First-principles data

Experiment gives BaS (Fm-3m) a volume of 32.58 Å³/atom (diffraction). When NaCl-type barium sulfide is calculated with PET-OMat (a learned potential that was trained on PBE), at its own relaxed structure and not DFT's, the volume is 33.6 Å³/atom.
When ZnFe2O4 (Fd-3m) is measured, the volume is 10.74 Å³/atom (diffraction). When spinel zinc ferrite [Fd-3m, #227] is calculated with r²SCAN+U, the volume is 10.8 Å³/atom.